Calculated properties

(10-12)-oriented ScCuSn surface (space group P63mc, No. 186); r2SCAN (remark: on the Cu side of (10−12), nearest to Cu); dissociative chemisorption energy of CH4 with fragments on neighbouring sites at the r²SCAN level: -0.84 eV
hexagonal yttrium sulfide fluoride; r2SCAN; theoretical density: 3.92 g/cm³; E_compound − E_competing phases: 40 meV/atom; cohesive energy: 5.96 eV atom⁻¹ [experiment: density = 3.93 g/cm³ (hexagonal β, 293 K, directly measured, not X-ray, direct density measurement)]
CsZnInF6 (space group Imma); r2SCAN; theoretical density: 4.57 g/cm³; E_compound − E_competing phases: -8 meV/atom; cohesive energy: 3.93 eV atom⁻¹
TiN electrode on a dielectric bilayer of 1.9 nm HfO2 and 0.7 nm SiO2 with 3 zirconium, 3 nitrogen and 4 gallium atoms in the capping, oxygen and contact planes respectively; PBEsol; interfacial work of separation: 5.18 J/m2
LaEuN2 (space group R-3m, No. 166); r2SCAN; maximum local magnetic moment: 6.24 μB; magnetization: 1.01 T; abs(P(EF)): 100 %; magnetic energy difference ΔE = E_other − EFM (lowest-energy other order): 9 meV per magnetic atom
Na2CaP4O12 (space group P4/nbm, No. 125); r2SCAN; total magnetic moment per atom: 0.0 μB per atom
Nd3Lu4Mg13 (space group R3m, No. 160); r2SCAN; theoretical density: 4.70 g/cm³; E_compound − E_competing phases: 8 meV/atom; density of states at the Fermi energy: 0.60 per eV per atom
CaThSc2Si2 (space group P4/nmm); r2SCAN (remark: the magnetic order is undecided); maximum local magnetic moment: 0.09 μB; magnetization: 0.02 T; abs(P(EF)): 27 %; magnetic energy difference ΔE = E_other − EFM (lowest-energy other order): 0.7 meV per magnetic atom
valentinite (diantimony trioxide), H interstitial (H_i); the study of a defect (r2SCAN, against HSE06's band edges); defect formation enthalpy at mid-gap EF under the growth conditions most favourable to the defect: 0.78 eV
(103)-oriented ThCo2Ge2 surface (space group I4/mmm, No. 139); r2SCAN; r2SCAN energy change on adsorption of CH4 without dissociation: -0.18 eV
NaYTe2 (space group R-3m, No. 166), H interstitial (H_i); the study of a defect (r2SCAN+rVV10, against HSE06's band edges); defect formation enthalpy at mid-gap EF under the growth conditions most favourable to the defect: 1.75 eV
(0001)-oriented InGeSbO6 surface (space group P312, No. 149), a different cut; r2SCAN+rVV10 (remark: may be polar); surface energy per unit area: 2.7 J/m2
rubidium aluminate (RbAlO2) (space group I-42d, No. 122); r2SCAN; atomic volume: 15 A^3/atom [experiment: RbAlO2 (Fd-3m): volume = 15.47 Å³/atom (diffraction)]
uranium trisilicide (USi3) (space group Pm-3m, No. 221), (110) face; r2SCAN; surface energy per unit area: 1.7 J/m2
CAN-structured GaPO4 molecular sieve under 8 bar at 365 K; PBE-D3(BJ); framework energy relative to the quartz phase: 10.3 kJ/mol per T
BaPd2Ge2 (space group I4/mmm, No. 139); r2SCAN; atomic volume: 22 A^3/atom
−2%-strained InAs; VASP (mBJ); spontaneous radiative recombination coefficient B: 0.407 10⁻¹⁰ cm³/s; log10 of the direct Auger recombination coefficient for electrons: -27.80 cm⁶/s; height of the lowest X or L conduction-band minimum: 0.951 eV
IrTe2 (space group C2/m); r2SCAN; total magnetic moment per atom: 0.0 μB per atom
rock-salt NbC (space group Fm-3m); r2SCAN; theoretical density: 7.74 g/cm³; E_compound − E_competing phases: 5 meV/atom; cohesive energy: 7.66 eV atom⁻¹; density of states at the Fermi energy: 0.35 per eV per atom [experiment: density = 7.85 g/cm³ (NaCl type, X-ray density), cohesive energy = 384 kcal/mol]
CN/Si2Ge1/CN under 2% tensile strain with electron doping of 2×10¹³ cm⁻²; VASP (PBE, rigid bands); Stark-effect gap shift ΔEg: -101 meV; CET: 1.78 nm
Zr3Mo2Ga3B (space group P63/mcm, No. 193); r2SCAN; theoretical density: 7.76 g/cm³; E_compound − E_competing phases: 38 meV/atom; cohesive energy: 5.37 eV atom⁻¹; density of states at the Fermi energy: 0.53 per eV per atom
BaAuSi (space group Pmmm, No. 47); r2SCAN; theoretical band gap: 0.0 eV
Sb impurity in strained Si(001) under Br (ε = −2.5%, Δμ_Br = −0.47 eV); r2SCAN; excess surface free energy per unit area: 0.844 J/m2; potential at the clearing threshold: -1.02 eV; average surface stress f: 0.000221 N/m; phase-boundary distance: 0.53 eV; energy change upon segregation ΔE_seg: -1.85 eV
KAg2TaS4 (space group I-42m, No. 121); HSE06; theoretical smallest direct gap: 1.57 eV